Calculated properties

With GFN1-xTB (tight binding), we obtain for Al₂Ga₅PAs₆ [R3m] a bulk elastic modulus of 54 GPa. With DFT-PBE, we obtain for Te [P3₁21] a bulk elastic modulus of 47 GPa. In experiments on it, the bulk modulus is 22 GPa (trigonal). With MACE-MPA-0 (machine-learned potential), we obtain for Hg₄TeSSe₂ [Pm] a bulk elastic modulus of 39 GPa. With DFT-PBE, we obtain for B2 NiAl [Pm-3m] (on the lattice of IrAl) a bulk elastic modulus of 88 GPa. Experimentally, unstrained NiAl (Pm-3m) has a bulk modulus of 158 GPa. Calculations on Fe6GeAs [R-3m] with PET-OMat-S (machine-learned potential) yield a bulk elastic modulus of 160 GPa. Calculations on ZnSc2O4 [Fd-3m] with DFT-PBEsol yield a bulk elastic modulus of 162 GPa. With DFT-PBEsol, we obtain for the scandium indium nitride Sc₅InN₆ [C2/m] a bulk elastic modulus of 207 GPa. Calculations on the hafnium vanadium cobalt silicide HfVCo₂Si₂ [Pmc2₁] with SevenNet-0 (machine-learned potential) yield a bulk elastic modulus of 208 GPa. With DFT (LDA), we obtain for GaSb-I a bulk elastic modulus of 56 GPa. Experimentally, GaSb (F-43m) has a bulk modulus of 56.3 GPa (zincblende). Calculations on SnPbO₂S [P4/mmm] with SevenNet-0 (machine-learned potential) yield a bulk elastic modulus of 94 GPa. With PBE+D3(BJ), we obtain for the vanadium sulfide VS₂ [P-3m1] a bulk elastic modulus of 56 GPa. Calculations on the Co-Pd compound Co₃Pd [P-6m2] with EAM (force field) yield a bulk elastic modulus of 178 GPa. Calculations on cubic perovskite ZrBaO₃ (relaxed from P4mm) with MACE-MPA-0 (machine-learned potential) yield a bulk elastic modulus of 150 GPa. Calculations on the lithium gallium sulfide LiGaS₂ [P3m1] with DFT-PBEsol yield a bulk elastic modulus of 43 GPa. Calculations on ordered CoSe₀.₅S₀.₅ [P-6m2] with PET-OMat-S (machine-learned potential) yield a bulk elastic modulus of 110 GPa. Calculations on RhCo [P3m1] with SevenNet-l3i5 (machine-learned potential) yield a bulk elastic modulus of 207 GPa. Calculations on 2H-GaAs with DFT (r2SCAN) yield a bulk elastic modulus of 73 GPa. In the lab, GaAs (cubic, F-43m) shows a bulk modulus of 75 GPa. Calculations on TiSiO4 [Cmmm] with DFT-PBEsol yield a bulk elastic modulus of 257 GPa. With SevenNet-0 (machine-learned potential), we obtain for CrFeZnGa [P4mm] a bulk elastic modulus of 127 GPa. Calculations on the strontium tungsten rhenium oxide Sr₂WReO₆ [Fm-3m] with MACE-MPA-0 (machine-learned potential) yield a bulk elastic modulus of 150 GPa. With MACE-MPA-0 (machine-learned potential), we obtain for the titanium tantalum niobium oxide Ti₂TaNbO₈ [Pnc2] a bulk elastic modulus of 207 GPa. Calculations on the palladium ruthenium platinum silicide Pd₂RuPtSi₈ [Pmm2] with PET-OMat-S (machine-learned potential) yield a bulk elastic modulus of 137 GPa. With LAK, we obtain for ordered Sn₀.₂₅Si₀.₇₅ [P-4m2] a bulk elastic modulus of 77 GPa. With DFT-PBE, we obtain for the calcium tin titanium oxide Ca₂SnTiO₆ [Pmm2] a bulk elastic modulus of 93 GPa. Calculations on the mercury sulfide HgS [F-43m] (same cell size and shape as HgSe) with DFT-PBEsol yield a bulk elastic modulus of 29 GPa. As measured, unstrained HgS (cinnabar, P3121) has a bulk modulus of 19.4 GPa (diamond-anvil powder XRD). With PET-OMat-S (machine-learned potential), we obtain for B20 NiSi [P2₁3] a bulk elastic modulus of 180 GPa. Experimentally, it has a bulk modulus of 161 GPa (powder, diamond anvil cell XRD at room temperature). With SevenNet-0 (machine-learned potential), we obtain for the Cu-Co-Pd compound CuCo₂Pd [P4mm] a bulk elastic modulus of 147 GPa. Calculations on the Y-Pd compound YPd₃ [Pm-3m] (same cell size and shape as YAl₃) with DFT (r2SCAN) yield a bulk elastic modulus of 80 GPa. With PET-OMAD-S (machine-learned potential), we obtain for CdMg₂PCl₃ [P4/mmm] a bulk elastic modulus of 58 GPa. With SevenNet-l3i5 (machine-learned potential), we obtain for the iron indium gallium oxide FeInGaO₄ [R3m] (remark: not the ground state) a bulk elastic modulus of 133 GPa. Calculations on the Nb-Zn compound NbZn₂ [Fd-3m] with DFT-PBE yield a bulk elastic modulus of 142 GPa. With MACE-MPA-0 (machine-learned potential), we obtain for the zinc tin oxide ZnSnO₃ [R32] a bulk elastic modulus of 157 GPa.